compound  space group  method  remark  cell volume per atom [A^3/atom]  experimental value
anatase TiO2  I41/amd  r2SCAN  -  11.5  volume = 11.36 Å³/atom (diffraction)
IrMn  P4/mmm  PBE  doubtful: the run may have ended in a false, metastable or unconverged electronic or spin state  13.4  volume = 13.53 Å³/atom (diffraction)
CdZn2Te3  I-4m2  PET-MAD-S 1.6 (machine-learned potential)  -  30.6  -
Ni  Fm-3m  LAK  -  11.2  volume = 10.94 Å³/atom (293 K, diffraction)
ZnMnTe2  R3m  PET-OMat-S (machine-learned potential)  not the ground state  30.9  -
Mg2CdZnS4  I-42m  LDA  -  21.9  -
HfW2Ge3Si3  I4mm  PBEsol  -  14.8  -
Ti4Pt3NiSi8  Pm  r2SCAN  -  15.2  -